Calculations on Sr₃Fe₂O₄F₂ in I4/mmm, no. 139 with PET-OMat-S (machine-learned potential) yield a bulk modulus of 81 GPa. With r²SCAN, we obtain for Ru3IrNiAl5 in P4mm a bulk modulus of 216 GPa. With PET-OMat-S (machine-learned potential), we obtain for Fe₂PtNi₃ in P4/mmm, no. 123 a bulk modulus of 192 GPa. With PET-OMat-S (machine-learned potential), we obtain for Co₃PdNi₄ in Cm, no. 8 a bulk modulus of 171 GPa. With PET-OMat-S (machine-learned potential), we obtain for Mg5TaO6 in C2/m a bulk modulus of 139 GPa. With GGA-PBEsol, we obtain for PaAsSe in P4/nmm, no. 129 a bulk modulus of 107 GPa. Calculations on C6H12AgN2O8 in P-1 with r2SCAN+D3(BJ) yield a bulk modulus of 18 GPa. With r²SCAN, we obtain for Pb₂LaBiO₆ in C2/m, no. 12 (at the lattice parameters of Ba₂LaBiO₆) a bulk modulus of 67 GPa. With PET-OMat-S (machine-learned potential), we obtain for HgZnTe₂ in P6₃mc, no. 186 a bulk modulus of 37 GPa. With GGA-PBEsol, we obtain for ThBi in Imma, no. 74 a bulk modulus of 73 GPa. Calculations on Na3CrI6 in P-31c with PET-OMat-S (machine-learned potential) yield a bulk modulus of 12 GPa. In the lab, NO2 (ionic nitrosonium nitrate, orthorhombic, Pna21) shows a bulk modulus of 45.2 GPa (298 K, Birch-Murnaghan fit, extrapolated to zero pressure, X-ray diffraction compression). With r2SCAN+D3(BJ), we obtain for α-NO₂ a bulk modulus of 14 GPa. With GGA-PBEsol, we obtain for Y₄InGaN₂ in P6̄m2, no. 187 a bulk modulus of 93 GPa. Calculations on BiSF in P6₃mc, no. 186 with optB88-vdW yield a bulk modulus of 55 GPa. With PET-OMat-S (machine-learned potential), we obtain for Sc4GaC2Bi in P-6m2 (on the lattice of Sc4GaC2Sb) a bulk modulus of 96 GPa. With PET-OMat-S (machine-learned potential), we obtain for Sr₂AgTl in P2₁/m, no. 11 (remark: doubtful: it relaxed to a cell whose proportions differ from the given one's by over 8%) a bulk modulus of 25 GPa. Calculations on Pd₈InSn₂ in C2/m, no. 12 (at the lattice parameters of Au₈InSn₂) with r²SCAN yield a bulk modulus of 41 GPa. Calculations on Pt₁₆BiP in C2/m, no. 12 with GGA-PBEsol yield a bulk modulus of 230 GPa. With HSE, we obtain for TaCo2B4 in Immm a bulk modulus of 326 GPa. With EAM (force field), we obtain for Fe4CoAl5 in P4/mmm a bulk modulus of 89 GPa. Calculations on AlAsSiS in P3m1, no. 156 with PBEsol+D3(BJ) yield a bulk modulus of 42 GPa. With GGA-PBEsol, we obtain for CoTiN₂ in P3m1, no. 156 a bulk modulus of 264 GPa. Calculations on Pd₂AgCu₃ in I4/mmm, no. 139 with r²SCAN yield a bulk modulus of 157 GPa. In experiments on Sn (β, I41/amd), the bulk modulus is 58 GPa. Calculations on simple cubic Sn with MACE-MPA-0 (machine-learned potential) yield a bulk modulus of 45 GPa. With MACE-MPA-0 (machine-learned potential), we obtain for Al₄BAs₃Sb₂ in Cm, no. 8 a bulk modulus of 72 GPa. With r²SCAN, we obtain for CoPtRh₃Al₃ in P4mm, no. 99 a bulk modulus of 217 GPa. Calculations on Sc₅Ta₄S in I4/mmm, no. 139 with r²SCAN yield a bulk modulus of 93 GPa. In experiments on CO2 (Pa-3), the bulk modulus is 8 GPa (from measured speeds of sound). With optB86b-vdW, we obtain for CO2 in P42/mnm a bulk modulus of 9 GPa. With GGA-PBEsol, we obtain for Ba₄SSe₃ in R3̄m, no. 166 a bulk modulus of 42 GPa. Calculations on IrPd in I41/amd with GGA-PBEsol yield a bulk modulus of 298 GPa. With r²SCAN, we obtain for CuGaSiTe₄ in I4̄, no. 82 a bulk modulus of 37 GPa. With r²SCAN, we obtain for MgAuF₅ in P1̄, no. 2 a bulk modulus of 41 GPa.